TiVGa5 in Pmc21, +2% biaxial strain in the (010) plane, other dimensions held by TPSS → calculated energy band gap 0.00 eV
tantalum pentoxide in Cmmm, +2.25% (001) biaxial strain, out-of-plane dimension fixed by r²SCAN → calculated energy band gap 2.61 eV; vs measured: unstrained Ta2O5 (phase not stated): band gap = 3.85 eV (crystalline)
zinc-blende gallium arsenide in F-43m by PBE0@PBE → calculated energy band gap 1.52 eV; vs measured: band gap = 1.42 eV (zincblende, 297 K, earlier measurement quoted from literature)
Heusler Ru<sub>2</sub>FeSi, same cell size and shape as Ru<sub>2</sub>GeSi by RPBE → calculated energy band gap 0.00 eV
chromium(II) oxide in P4<sub>2</sub>/mmc, -1.6% equibiaxial strain in (001) by SCAN → calculated energy band gap 1.63 eV
SnSiO<sub>4</sub> in P2, -2% equibiaxial strain in (001) by PBE → calculated energy band gap 2.57 eV
InSbNi<sub>2</sub>O<sub>6</sub> in R3, +2% equibiaxial strain in (0001) by HSEsol → calculated energy band gap 2.41 eV
Y<sub>2</sub>Al<sub>5</sub>GaN<sub>8</sub> in P4/mmm by PBE → calculated energy band gap 1.85 eV
CdHgS<sub>2</sub> in P-4m2 by GW (G0W0@PBE) → calculated energy band gap 0.72 eV
CdSnO<sub>2</sub> in P4mm by HSE06@PBE → calculated energy band gap 0.99 eV
Ba<sub>2</sub>ZrTiO<sub>6</sub> in P4/mmm, +2% (001) biaxial strain, out-of-plane dimension fixed by r²SCAN → calculated energy band gap 2.48 eV; vs measured: unstrained Ba2ZrTiO6 (alloy, Pm-3m): band gap = 3.3 eV (diffuse reflectance)
copper gallium oxide in P3m1 by HSE06 → calculated energy band gap 0.00 eV; vs measured: CuGaO2 (phase not stated): optical gap = 3.6 eV (direct absorption edge, at F and L points)
HfZrSn<sub>2</sub>Se<sub>8</sub>, 2D sheet by HSE06 → calculated energy band gap 1.32 eV
Ga<sub>4</sub>Se<sub>3</sub>S in P3m1 by r2SCAN+D3(BJ) → calculated energy band gap 1.46 eV
Y<sub>3</sub>InN<sub>4</sub> in R-3m by HSE06 → calculated energy band gap 1.91 eV
AlB2-type zirconium diboride in P6/mmm, +1.2% [11-20] uniaxial strain by LDA → calculated energy band gap 0.00 eV